ordered In0.6Al0.4P0.4As0.6 (100) surface (Imm2, orthorhombic), 8.2 Å slab by HSE06 hybrid DFT → theoretical band gap 1.78 eV
AuCu2SiS4 (100) surface (I-42m, tetragonal), 13.4 Å slab by HSE06 hybrid DFT → theoretical band gap 0.00 eV
Pt3PdNi4 (110) surface (P4mm, tetragonal), 7.6 Å slab by HSE06 hybrid DFT → theoretical band gap 0.00 eV
Y3Pd2Zn (P-3m1, trigonal) by HSE06 hybrid DFT → theoretical band gap 0.00 eV
In2CoNiSb2 (11-20) surface (R3m, rhombohedral), 8.7 Å slab by rev-vdW-DF2 → theoretical band gap 0.00 eV
ScHfSn (P4/nmm) by HISS → theoretical band gap 0.00 eV
SnPt2O6 (C2/m) by HSE06+D3 → theoretical band gap 3.28 eV
ZrS2 (R-3m), sheet, 4 layers by vdW-DF3-opt1 → theoretical band gap 0.77 eV [measured: bulk ZrS2 (phase not stated): band gap = 1.68 eV (single crystal, 298 K, indirect, E perpendicular to c, optical transmission)]
ordered GaP0.75Sb0.25 (010) surface (Cm, monoclinic), 4.0 Å slab by GGA-PBEsol → theoretical band gap 1.59 eV
NiO (P4_2/mmc, tetragonal) by HSE06 hybrid DFT (remark: doubtful) → theoretical band gap 2.33 eV [measured: NiO (rock-salt): band gap = 4.0 eV (approximate)]
Rb2NiBr5 (100) surface (I4mm, tetragonal), 18.6 Å slab by HSE06 hybrid DFT → theoretical band gap 1.04 eV
Bi3SbSe2Te4 (Cm) by HSE06+D3 → theoretical band gap 0.93 eV
AgInTe2 (010) surface (Pna2_1, orthorhombic), 9.1 Å slab by HSE06 hybrid DFT → theoretical band gap 1.93 eV [measured: bulk AgInTe2 (I-42d): band gap = 0.95 eV (photoconductivity)]
HfNb6Mo2, (001) film, about 9 Å thick (on the ordered crystal's own axes) by HSEsol+SOC → theoretical band gap 0.00 eV
Ca2MgRh2 (100) surface (P4/mbm, tetragonal), 13.9 Å slab by DFT-LDA → theoretical band gap 0.00 eV
ordered BaSn0.75Ge0.25O3 (P1, triclinic) by GGA-PBEsol → theoretical band gap 2.30 eV
SrPtGa2Si (Fmm2, orthorhombic) by HSE06 hybrid DFT → theoretical band gap 0.00 eV
BaMg2Ge2 (I4/mmm, tetragonal) by OFR2 → theoretical band gap 0.00 eV
KSr2RuO5 (Immm) by HISS (remark: not the ground state) → theoretical band gap 2.80 eV
V6MoMn (P4/mmm, tetragonal) by rMS-RPBEl → theoretical band gap 0.00 eV
InB4N5 (Cm, monoclinic) by HSE06 hybrid DFT → theoretical band gap 3.50 eV
PbSnS2 (010) surface (C2/m, monoclinic), 10.3 Å slab by GGA-PBEsol → theoretical band gap 0.00 eV [measured: bulk PbSnS2 (Pnma): optical gap = 1.05 eV]
Ba8LaYO10 (P4, tetragonal) by GGA-PBEsol → theoretical band gap 0.00 eV
Pd6AuSb2 (C2/m), (010) surface, 6.2 Å film by GGA-PBEsol → theoretical band gap 0.00 eV
Zn2GaNO2 (Cmc21) by HSE06 hybrid DFT → theoretical band gap 2.60 eV
PdAl (110) surface (P2_13, cubic), 3.4 Å slab by HSE06 hybrid DFT → theoretical band gap 0.00 eV
ScZrBi, (001)-oriented slab, roughly 8 angstroms thick, using the ordered phase's crystallographic axes, outermost scandium atoms replaced by hafnium by HSE06 hybrid DFT → theoretical band gap 0.00 eV
La6InPbGe (P-6, hexagonal) by mBEEF → theoretical band gap 0.00 eV
LuSeO3Cl (010) surface (Pnma, orthorhombic), 10.2 Å slab by r2SCAN meta-GGA → theoretical band gap 4.64 eV
LaIr2Ga2 (P4/nmm, tetragonal) by BLYP → theoretical band gap 0.00 eV
SrGaBi (100) surface (Pnma, orthorhombic), 12.5 Å slab by HISS+SOC → theoretical band gap 0.00 eV
VMo5 (100) surface (Cmmm, orthorhombic), 8.8 Å slab by GGA-PBEsol → theoretical band gap 0.00 eV